Computed values

[r2SCAN+D4] Bi4GeTe7 in P-3m1: enthalpy of formation = -0.23 eV/atom [measured: formation enthalpy = -231.7 kJ/mol (powder, 298 K, EMF of concentration cells)]
[DFT-r2SCAN] rhombohedral magnesium vanadium molybdenum oxide Mg2VMoO6 in R3: enthalpy of formation = -2.57 eV/atom